compound & symmetry & method & remark & result & measured \\
\hline
Sc2Pt2SnTe & P-4m2 & r2SCAN meta-GGA & - & DOS effective mass of electrons m_de 1.63 m₀; electron effective mass in the lightest direction 0.55 m₀; electron effective mass in the heaviest direction 9.66 m₀; interband spacing to the next-higher band at the electron band edge 0.05 eV; density of states effective mass of holes m_dh 1.30 m₀; hole effective mass in the lightest direction 0.42 m₀ & - \\
hexagonal TcSb & P63/mmc, hexagonal & r2SCAN, quasi-harmonic to first order & - & r²SCAN orientation-averaged coefficient of linear thermal expansion at 300 K 7.8 ppm/°C; r2SCAN average linear TEC in the range 300–1000 K 8.2 ppm/°C; mode-averaged Grüneisen parameter at 300 K calculated with the r²SCAN functional 1.79 & - \\
trigonal Hg3NbF6 & P-31m, trigonal & r2SCAN, for the best-conducting or the mean polarisation & - & threshold energy for interband transitions to give ε″ = 1 (most conductive or averaged polarisation) 6.10 eV; first plasmon energy E_p (best-conducting or mean polarisation) 3.82 eV & - \\
hexagonal YRh4B & P6/mmm, hexagonal & r2SCAN meta-GGA & - & E_form -0.57 eV per atom & - \\
tetragonal Th2Pd & I4/mcm, tetragonal & r2SCAN meta-GGA & - & solar absorption efficiency of a flat surface 28 %; localised surface plasmon Q factor (−ε_1/ε_2) for 633 nm light 0.58; R at 633 nm 72 %; luminous transmittance in daylight (10 nm film) 16 % & - \\
NbRu2Zn & Fm-3m & r2SCAN meta-GGA & - & cell volume per atom 14.5 Å³ per atom & - \\
orthorhombic CaBr2 (calcium bromide) & Pnma, orthorhombic & r2SCAN meta-GGA & - & ε_∞ (r2SCAN) 3.68 & - \\
orthorhombic Cu2BeSiO4 & C222, orthorhombic & r2SCAN meta-GGA & - & calculated minimum direct energy gap 2.14 eV & - \\
orthorhombic TeSeO4 & Cmc21, orthorhombic & r2SCAN+rVV10 & - & cell volume per atom 15.3 Å³ per atom & TeSeO4 (P1): volume = 15.14 Å³/atom (diffraction) \\
rhombohedral LuThAsS & R3m, rhombohedral & r2SCAN meta-GGA & - & phonon-limited resistivity at 300 K along the most conductive direction (r2SCAN) 38.30 μΩ cm; resistivity anisotropy ρ_max/ρ_min (r2SCAN) 1.37; ρ_ph(77 K) from Ziman's formula with r2SCAN 8.43 μΩ cm; r2SCAN phonon-limited TCR at 300 K 0.35 % per K; Drude mean free time of electrons at 300 K from the r2SCAN functional 6.7 fs; unscreened plasma frequency ω_p from the r²SCAN functional 4.16 eV & - \\
rhombohedral CdHfF6 & R-3, rhombohedral & r2SCAN meta-GGA & - & D_calc 4.91 g/cm^3 & - \\
orthorhombic Ba4TlSn3 & Pmm2, orthorhombic & r2SCAN meta-GGA & - & magnetization M 0.00 μB/atom & - \\
hexagonal Nb4WSnC4 & P-6m2, hexagonal & PBEsol, at 300 K with vibrations & - & finite-temperature volume V at 300 K (DFT-PBEsol, vibrations included) 12.64 Å³ per atom & - \\
trigonal Cs2TiF6 (cesium hexafluorotitanate) & P-3m1, trigonal & r2SCAN meta-GGA & without LO-TO splitting & highest-frequency Γ mode without LO–TO splitting 589 cm^-1 & - \\
orthorhombic BaCeO3 (barium cerate) & Imma, orthorhombic & r2SCAN meta-GGA & - & E_form -3.43 eV per atom & BaCeO3 (Pnma): formation enthalpy = -1686.5 kJ/mol (298.15 K, calorimetry) \\
orthorhombic SrNpN3 & Ibam, orthorhombic & r2SCAN meta-GGA & - & total (electronic + ionic) dielectric constant 39.7 & - \\
CsCuBr4 & I4/mcm & r2SCAN+rVV10 & - & cell volume per atom 36.6 Å³ per atom & - \\
monoclinic CsInO & C2/m, monoclinic & r2SCAN+rVV10 & - & orientation-averaged dn/dp 31.89 10⁻³ per GPa; highest photoelastic stress coefficient 40.42 per TPa; max. AOFM for longitudinal acoustic waves 80.6 10⁻¹⁵ s³/kg & - \\
cubic IrGaGe & F-43m, cubic & r2SCAN meta-GGA & - & D_calc 10.83 g/cm^3; cohesive energy E_c 4.91 eV per atom; D(E_F) 0.55 per eV per atom & - \\
rhombohedral WO3 (tungsten trioxide) & R3c, rhombohedral & r2SCAN+U & - & ε_∞ 5.24; lowest Γ-point optical vibrational wavenumber 59 cm^-1; highest optical phonon frequency for q → 0 including the nonanalytic term 1073 cm^-1 & WO3 (P21/c): electronic permittivity = 5 (300 K) \\
K2NaCrF6 & Fm-3m & r2SCAN+U & - & D_calc 3.17 g/cm^3; formation energy with respect to competing phases -43 meV per atom & - \\
cubic FeCoGaSi & F-43m, cubic & r2SCAN meta-GGA & - & E_form -0.17 eV per atom & - \\
hexagonal YRu3Si2 & P6/mmm, hexagonal & r2SCAN meta-GGA & - & current spin polarization P (majority minus minority) 14 %; ω_p,min over all directions 2.94 eV; largest principal value of the plasma frequency tensor 8.02 eV; bulk resistivity times mean free path, ρ_0λ 11.2 10⁻¹⁶ Ω m²; product of bulk resistivity and mean free path along the most favourable axis 5.4 10⁻¹⁶ Ω m²; resistivity × electron MFP, worst axis 24.2 10⁻¹⁶ Ω m² & - \\
tetragonal Cu2WTe4 & I-42m, tetragonal & r2SCAN+rVV10 with independent particles and HSE06's gap, where absorption reaches 1 per μm & by direct transitions alone, 0.23 eV above the indirect gap & photon energy at which the absorption coefficient reaches 1 μm⁻¹ 1.34 eV & - \\